First-principles data

Formula, Space group, System, Theory, Calculated E_g [eV], expt.
scheelite-type HfSiO₄, -, -, HSE06, 6.73, HfSiO4 (amorphous): band gap 6.0 eV
Ca2CdTeO6, Fm-3m, -, PBEsol, 1.59, "Ca2CdTeO6 (P21/c): band gap 3.9 eV (powder, diffuse reflectance)"
Cu₂Ga₃, P3̄m1, "+2.25% uniaxial strain along [0001], other dimensions held", MGGAC, 0.00, -
InAl₂AsSb₂, P3m1, -, HSE06, 0.42, -
Cs2PbZnF6, Fm-3m, -, PBEsol, 4.04, -
B₂NAs, P4̄m2, -, QSGW, 1.04, -
InScB2N4, I-42m, -, PBEsol, 2.11, -
NbMo₂W, Ama2, -, vdW-DF3-opt2, 0.00, -